DFT results

## DySe (Fm-3m)
isotropic Eliashberg theory in r²SCAN results
superconducting temperature by isotropic Eliashberg theory: 4.9 K

## LiSn3Se4 (I4/mmm)
isotropic Eliashberg theory in PBEsol results
superconducting temperature by isotropic Eliashberg theory: 5.5 K

## Hf2Zr2O (C2/m), spin-orbit: if heavy
Eliashberg theory (on r²SCAN's linear response, with PBEsol's spin-orbit correction) results
superconducting temperature by isotropic Eliashberg theory: 0.0 K
superconducting temperature by anisotropic Eliashberg theory in r2SCAN, with any correction for spin-orbit coupling: 0.0 K
electron-phonon coupling λ: 0.33
logarithmic mean energy of the phonons that couple in r2SCAN, with any correction for spin-orbit coupling: 14.5 meV
Sommerfeld coefficient γ in r2SCAN, with any correction for spin-orbit coupling: 6.28 mJ/(mol K²)
product of λ and the phonons' mean square energy in r2SCAN, with any correction for spin-orbit coupling: 118 meV²

## Nb<sub>2</sub>C (niobium carbide) (Pbcn), spin-orbit: if heavy
isotropic Eliashberg theory in r²SCAN results
superconducting temperature by isotropic Eliashberg theory: 0.1 K

## ZrTaOs (P4/nmm), spin-orbit: if heavy
Eliashberg theory (on r²SCAN's linear response, with PBEsol's spin-orbit correction) results
superconducting temperature by isotropic Eliashberg theory: 0.0 K
superconducting temperature by anisotropic Eliashberg theory in r2SCAN, with any correction for spin-orbit coupling: 0.0 K
electron-phonon coupling λ: 0.24
logarithmic mean energy of the phonons that couple in r2SCAN, with any correction for spin-orbit coupling: 16.4 meV
Sommerfeld coefficient γ in r2SCAN, with any correction for spin-orbit coupling: 3.65 mJ/(mol K²)
product of λ and the phonons' mean square energy in r2SCAN, with any correction for spin-orbit coupling: 87 meV²

## HoCd2 (P6/mmm)
isotropic Eliashberg theory in r²SCAN results
superconducting temperature by isotropic Eliashberg theory: 1.4 K

## intermetallic YMg<sub>2</sub>In<sub>3</sub> (Cmmm)
isotropic Eliashberg theory in r²SCAN results
superconducting temperature by isotropic Eliashberg theory: 0.0 K

## DyAuTl2 (I4/mmm)
isotropic Eliashberg theory in r²SCAN results
superconducting temperature by isotropic Eliashberg theory: 1.6 K

## BaPd<sub>3</sub>Ge (barium palladium germanide) (Imma)
isotropic Eliashberg theory in PBEsol results
superconducting temperature by isotropic Eliashberg theory: 0.0 K

## intermetallic ThCu<sub>4</sub>Au (F-43m)
isotropic Eliashberg theory in r²SCAN results
superconducting temperature by isotropic Eliashberg theory: 0.0 K

## Sc<sub>4</sub>TiN<sub>5</sub> (scandium titanium nitride) (R-3m), spin-orbit: if heavy
isotropic Eliashberg theory in r²SCAN results
superconducting temperature by isotropic Eliashberg theory: 0.3 K

## Cu<sub>5</sub>Si (copper silicide) (P-62m)
isotropic Eliashberg theory in r²SCAN results
superconducting temperature by isotropic Eliashberg theory: 0.0 K

## La4Ga2Sn5 (P2/m)
isotropic Eliashberg theory in PBEsol results
superconducting temperature by isotropic Eliashberg theory: 0.0 K

## intermetallic Sc<sub>4</sub>Mg<sub>3</sub>Cu (P4/mmm)
isotropic Eliashberg theory in PBEsol results
superconducting temperature by isotropic Eliashberg theory: 0.2 K

## Ni<sub>2</sub>PdSi<sub>4</sub> (nickel palladium silicide) (R-3m)
isotropic Eliashberg theory in r²SCAN results
superconducting temperature by isotropic Eliashberg theory: 0.4 K

## SnNb<sub>2</sub>C MAX phase
isotropic Eliashberg theory in r²SCAN results
superconducting temperature by isotropic Eliashberg theory: 1.1 K
experimental value: superconducting temperature = 7.8 K

## intermetallic ScHf (P-6m2)
isotropic Eliashberg theory in r²SCAN results
superconducting temperature by isotropic Eliashberg theory: 2.3 K

## Pd<sub>3</sub>S<sub>2</sub> (palladium sulfide) (R32)
isotropic Eliashberg theory in r²SCAN results
superconducting temperature by isotropic Eliashberg theory: 0.0 K

## LiMgGe (lithium magnesium germanide) (F-43m), spin-orbit: if heavy
isotropic Eliashberg theory in r²SCAN results
superconducting temperature by isotropic Eliashberg theory: 0.8 K

## InTi4N3 (P63/mmc)
isotropic Eliashberg theory in r²SCAN results
superconducting temperature by isotropic Eliashberg theory: 0.0 K

## intermetallic Y<sub>3</sub>Pd<sub>2</sub> (R-3)
isotropic Eliashberg theory in PBEsol results
superconducting temperature by isotropic Eliashberg theory: 1.8 K

## intermetallic Nd<sub>2</sub>Zn<sub>2</sub>Ga<sub>3</sub> (Cmcm), spin-orbit: if heavy
isotropic Eliashberg theory in r²SCAN results
superconducting temperature by isotropic Eliashberg theory: 1.6 K

## ZrTa<sub>5</sub>C<sub>6</sub> (zirconium tantalum carbide) (C2/m)
isotropic Eliashberg theory in r²SCAN results
superconducting temperature by isotropic Eliashberg theory: 8.5 K

## Bi<sub>3</sub>Te<sub>4</sub> (bismuth telluride) (R-3m)
isotropic Eliashberg theory in PBEsol results
superconducting temperature by isotropic Eliashberg theory: 1.5 K

## AlTi<sub>3</sub>C<sub>2</sub> MAX phase
isotropic Eliashberg theory in r²SCAN results
superconducting temperature by isotropic Eliashberg theory: 0.0 K

## Na<sub>3</sub>BaGe<sub>3</sub> (sodium barium germanide) (P6<sub>3</sub>/m)
isotropic Eliashberg theory in PBEsol results
superconducting temperature by isotropic Eliashberg theory: 0.0 K

## intermetallic ScPdGa (Pnma)
isotropic Eliashberg theory in r²SCAN results
superconducting temperature by isotropic Eliashberg theory: 1.5 K

## C40 NbSi2 (P6222)
isotropic Eliashberg theory in PBEsol results
superconducting temperature by isotropic Eliashberg theory: 0.2 K
experimental value: superconducting temperature = 0.13 K

## intermetallic KNa<sub>2</sub> (P6<sub>3</sub>/mmc)
isotropic Eliashberg theory in r²SCAN results
superconducting temperature by isotropic Eliashberg theory: 0.0 K

## Ti4Al2CO (P-3m1), spin-orbit: if heavy
isotropic Eliashberg theory in r²SCAN results
superconducting temperature by isotropic Eliashberg theory: 0.2 K

## Ba5YO6 (C2/m)
isotropic Eliashberg theory in r²SCAN results
superconducting temperature by isotropic Eliashberg theory: 0.0 K

## Sc<sub>2</sub>AsSe (P6<sub>3</sub>/mmc)
isotropic Eliashberg theory in r²SCAN results
superconducting temperature by isotropic Eliashberg theory: 0.0 K